Computed values

MgGeN2 (11-20) [R3m], film 4.8 angstroms in thickness | r2SCAN meta-GGA | calculated band gap 0.97 eV [experimental value: MgGeN2 (Pna21): band gap = 4.28 eV (film, optical transmittance)]
Li3LaPSb [P3m1] | DFT (PBE) | calculated band gap 0.37 eV
BiSbSe3 (100) [Pnma], film 17.4 angstroms in thickness | HSE06@PBE | calculated band gap 1.44 eV
Zr3CN2 (10-10) [P-3m1], film 5.6 angstroms in thickness | DFT (PBE) | calculated band gap 0.00 eV
Ga2AlP3 [I-4m2] | PBEsol+D3(BJ) | calculated band gap 1.48 eV
Cu2O [Pn-3m] | HSE06 hybrid DFT | calculated band gap 2.08 eV [experimental value: band gap = 2.17 eV (cubic cuprite, 4 K, optical spectroscopy)]
wurtzite AlSb | DFT (PBE) | calculated band gap 0.93 eV [experimental value: AlSb (cubic, F-43m): band gap = 1.62 eV (298 K)]
ordered BiSbS0.5Te2.5 [Pm] | PBE+D3(BJ) | calculated band gap 0.27 eV
Al2CS [R3m] | PBE0@PBE | calculated band gap 2.45 eV
CsO3Cl [Pmn21], (100) surface, 16.4 Å film | HSE06@PBE | calculated band gap 6.56 eV
ZrGeO4 [I-4m2], (100) surface, 5.7 Å film | DFT (PBE) | calculated band gap 2.70 eV
Sb2Se2Te [R3m], 2D sheet, 3 layers thick | DFT-LDA (remark: doubtful: the gap is so narrow that the bands may be crossed or inverted) | calculated band gap 0.06 eV
HfZrO4 [I41/a], (110) surface, 3.6 Å film | HSE03 | calculated band gap 4.97 eV
Ni3Fe [I4/mmm], (100) surface, 7.0 Å film | DFT (PBEsol) | calculated band gap 0.00 eV
In3AsSb2 (010) [Imm2], film 13.5 angstroms in thickness | DFT (PBEsol) | calculated band gap 0.33 eV
Sc2OSeTe [R3m] | DFT (PBEsol) | calculated band gap 0.00 eV